Simulation summary

## InAl$_3$Bi$_4$ (Cm, #8)
AM05 results
remark: without LO-TO splitting
highest zone-center phonon frequency: 288 cm-1

## Cd$_4$Zn$_2$Al (I4/mmm, #139)
MACE-MPA-0 (machine-learned potential) results
remark: doubtful: it relaxed to a cell whose proportions differ from the given one's by over 8%; without LO-TO splitting
highest zone-center phonon frequency: 223 cm-1

## Li$_2$SiN$_2$ (I4/mmm, #139)
LDA results
remark: without LO-TO splitting
highest zone-center phonon frequency: 1280 cm-1

## Hf$_3$TiPd$_2$ (P4mm, #99), biaxially strained by -1.6% in the (001) plane
MACE-MPA-0 (machine-learned potential) results
remark: without LO-TO splitting
highest zone-center phonon frequency: 237 cm-1

## Ru$_2$Ga$_3$ (I4/mmm, #139)
HSE06 results
remark: without LO-TO splitting
highest zone-center phonon frequency: 248 cm-1

## Ni$_6$HfAl (P$\bar{6}$m2, #187)
r2SCAN results
remark: without LO-TO splitting
highest zone-center phonon frequency: 309 cm-1

## LaIrSn3 (I4mm)
PBEsol results
remark: without LO-TO splitting
highest zone-center phonon frequency: 222 cm-1

## CoAlO$_3$ (R$\bar{3}$, #148)
PET-OMat-S (machine-learned potential) results
remark: without LO-TO splitting
highest zone-center phonon frequency: 710 cm-1

## Y2Ge2O7 (C2/m), +2% biaxial strain in the (001) plane, other dimensions held
CHGNet 0.3.0+D3(BJ) (machine-learned potential) results
remark: without LO-TO splitting
highest zone-center phonon frequency: 846 cm-1

## In$_2$PbBr$_2$I$_2$ (C2/m, #12), biaxially strained by +2.4% in the (100) plane
PBEsol results
remark: without LO-TO splitting
highest zone-center phonon frequency: 112 cm-1

## InGa7Se6S2 (P3m1)
rVV10 results
remark: without LO-TO splitting
highest zone-center phonon frequency: 303 cm-1

## Nb4S3Se5 (P3m1)
GFN1-xTB (tight binding) results
remark: doubtful: it relaxed to a cell whose proportions differ from the given one's by over 8%; without LO-TO splitting
highest zone-center phonon frequency: 323 cm-1

## Ba$_3$Ga$_3$Ge$_2$SbO$_{14}$ (P321, #150)
PBEsol results
remark: without LO-TO splitting
highest zone-center phonon frequency: 795 cm-1

## rock salt barium oxide, under 8 GPa pressure
PBEsol results
remark: without LO-TO splitting
highest zone-center phonon frequency: 126 cm-1
experimental value: BaO (Fm-3m) at ambient pressure: highest zone-centre phonon = 146 cm⁻¹ (infrared TO mode)

## In$_6$NP$_4$As (P3m1, #156), under 1 GPa pressure
GFN1-xTB (tight binding) results
remark: without LO-TO splitting
highest zone-center phonon frequency: 411 cm-1

## tantalum pentoxide (Cmmm, #65), +4.5% [001]/[100] shear strain
r2SCAN results
remark: without LO-TO splitting
highest zone-center phonon frequency: 859 cm-1